{"compound": "hafnium germanide Hf3Ge2", "space_group": "P4/mbm, no. 127", "method": "HSEsol+SOC", "computed energy band gap [eV]": 0.00, "measured": "band gap = 0 eV (metallic, no gap)"}
{"compound": "Y2Sn3Si2", "space_group": "C2/m", "method": "LDA", "average volume per atom [Å^3/atom]": 22.0}
{"compound": "intermetallic MnFe2Co4Pt2", "space_group": "P3m1, no. 156", "system": "+2% biaxial strain in the (0001) plane, other dimensions held", "method": "HISS", "remark": "doubtful: the cells may be in different spin or electronic states, so their differences needn't come from the stated change", "total magnetic moment per atom [μB/atom]": 2.16}
{"compound": "ordered Al1.5Ga0.5Se3", "space_group": "Cm, no. 8", "system": "+3% biaxial strain in the (001) plane, other dimensions held", "method": "PBEsol", "remark": "doubtful", "electron band mass [mₑ]": 0.27}